According to DFT (PBEsol), Al2BaNbO6 (No. 155) has a DOS within ~0.2 eV of E_F of 0.522 states/eV per atom. At the DFT (PBEsol) level, LaSc (No. 123) (+1% biaxial strain in the (001) plane) shows an a of 3.654 Å, a cell length c of 4.316 Å, a mass density of 5.297 g cm⁻³, an average nearest-neighbour interatomic distance of 3.367 Å, a minimum distance from La to its nearest neighbors of 3.367 Å and a first-shell La bond distance (max.) of 3.654 Å. At the DFT (r2SCAN) level, BLaPt3 (No. 191) (-0.8% biaxial strain in the (0001) plane) shows a volume of 17.5 Å³/atom. At the DFT (PBE) level, Cl2ErP2Ta (No. 166) (at 6 GPa) shows a DOS within ~0.2 eV of E_F of 1.389 states/eV per atom, a spin polarization around the Fermi energy of -53.60 % and a largest atomic spin magnetic moment of 2.503 Bohr magnetons. At the DFT (LDA) level, ordered Sn0.25Si0.75 (No. 156) (-0.8% uniaxial strain along [11-20]) shows a volume of 22.8 Å³/atom. At the revPBE level, a sheet of Bi2GeTe4 (+1% uniaxial strain in its plane, at right angles to a shortest lattice vector, other dimensions held) (remark: doubtful) shows an ionization potential of 4.62 eV. At the PBE0@PBE level, InAl5Sb2As4 (Pmm2) shows a calculated lowest direct band-gap energy E_dir of 1.896 eV. At the DFT (r2SCAN) level, B1 chromium nitride (-3% uniaxial strain along [111]) (remark: not the ground state) shows a total magnetic moment per atom of 1.45 μB/atom. At the DFT (PBE) level, O7ScSi2Y (No. 5) (-1% biaxial strain in the (001) plane) shows a first-shell Si bond distance (max.) of 1.647 Å and a relative change in the (001) interplanar spacing of 1.043 %. At the SevenNet-l3i5 (machine-learned potential) level, Al2Ta (No. 191) shows a lowest q = 0 optical phonon frequency ν_opt (minus sign if imaginary) of 139.3 1/cm. At the DFT (LDA) level, MnP-type nickel monosilicide shows a DOS within ~0.2 eV of E_F of 0.257 states/eV per atom. According to BLYP, tetragonal zirconium dioxide (-3.6% biaxial strain in the (110) plane, other dimensions held) has a conduction-band effective mass of 0.78 m₀. At the DFT (PBEsol) level, ordered Ge0.75Si0.25O2 (No. 12) (+1.5% uniaxial strain along [100]) shows a direction-averaged hole mass m_h (harmonic mean) of 1.329 m₀, a strain energy E_s of 1.282 meV atom⁻¹ and a uniaxial stress σ (positive in tension) of 3.102 GPa. At the DFT (LDA) level, Ge2ZrTiO6 (P4/mmm) shows an a of 3.964 Å, a cell length c of 7.838 Å, a mass density of 5.127 g cm⁻³ and an average nearest-neighbour interatomic distance of 2.081 Å. At the HSE06@PBE level, ordered Mg0.5Zn0.5O (No. 26) (+1.6% uniaxial strain along [100], other dimensions held) shows a calculated lowest direct band-gap energy E_dir of 3.780 eV. When Mg0.5Zn0.5O (alloy, P63mc) is measured, the band gap is 4.5 eV (film). At the DFT (PBE) level, BiSb (bismuth antimonide) (No. 225) shows a Hill shear modulus of 26.72 GPa, a Young's modulus (Voigt–Reuss–Hill average) of 68.32 GPa and an E − E(P21/m) of 31.23 meV atom⁻¹. According to DFT (PBE), FeLi2Te2 (No. 115) (+1% biaxial strain in the (001) plane) (remark: not the ground state) has a calculated bandgap energy of 0.00 eV. According to EAM (force field), fcc gold (at 2 GPa) has a volume of 16.7 Å³/atom. Measurements on Au (Fm-3m) at ambient pressure find a volume of 16.88 Å³/atom (293 K, diffraction). According to revPBE+D3(BJ), anti-Ruddlesden-Popper OP2Sr4 (No. 139) (+4.5% biaxial strain in the (001) plane, other dimensions held) has a conduction-band effective mass of 0.34 m₀. According to GFN1-xTB (tight binding), CSi15 (No. 38) (remark: without LO-TO splitting) has a maximum zone-center phonon frequency (no LO-TO splitting) of 523 1/cm. According to MACE-MPA-0 (machine-learned potential), Co2NiRuSi8 (No. 8) has a heat of formation of -0.41 eV atom⁻¹. According to GLLB-SC, Br2F2Ti (No. 65) has a calculated bandgap energy of 1.75 eV. At the DFT (r2SCAN) level, ordered SrHf0.5Ti0.5O3 (No. 38) (+1.5% biaxial strain in the (001) plane) shows an a of 8.070 Å, a b-axis length of 5.810 Å, a cell length c of 5.707 Å, a mass density of 6.176 g cm⁻³, an average nearest-neighbour interatomic distance of 2.087 Å and a first-shell Ti bond distance (max.) of 1.947 Å. At the optB88-vdW level, CuH2N (No. 82) (at 2 GPa) shows a volume of 9.7 Å³/atom. According to DFT (PBEsol), As2CoSi2Zn (No. 160) has a heat of formation of 0.03 eV atom⁻¹. At the DFT (LDA) level, ClF3 (chlorine trifluoride) (No. 36) shows a volume of 12.8 Å³/atom. Experimentally, ClF3 (P21/c) has a volume of 16.09 Å³/atom (diffraction). According to PBE+D3(BJ), ordered Cd0.875Zn0.125Te (No. 156) has a direction-averaged hole mass m_h (harmonic mean) of 0.178 m₀. At the PET-OMat-S (machine-learned potential) level, Co2FeTe4 (No. 12) shows a lowest q = 0 optical phonon frequency ν_opt (minus sign if imaginary) of 77.94 1/cm. At the DFT (PBEsol) level, ordered MgSi0.5Ge0.5O3 (No. 8) (+2.25% shear strain between [010] and [100]) shows a conduction-band effective mass of 0.37 m₀. According to PET-OMAD-S (machine-learned potential), K2NiF4-type HfO4Sr2 (-2% uniaxial strain along [100]) has a strain energy E_s of 5.115 meV atom⁻¹ and a uniaxial stress σ (positive in tension) of -5.602 GPa. According to DFT (PBEsol), 2H-CuScO2 (P63/mmc) (-3% biaxial strain in the (0001) plane) has a calculated lowest direct band-gap energy E_dir of 2.167 eV. Measurements on unstrained CuScO2 (3-layer polytype, R-3m) find an optical gap of 3.88 eV (powder, UV-vis absorption spectra). According to PW91, rock-salt ZrC (Fm-3m) has a volume of 13.0 Å³/atom. Experimentally, it has a volume of 12.98 Å³/atom (298 K, diffraction).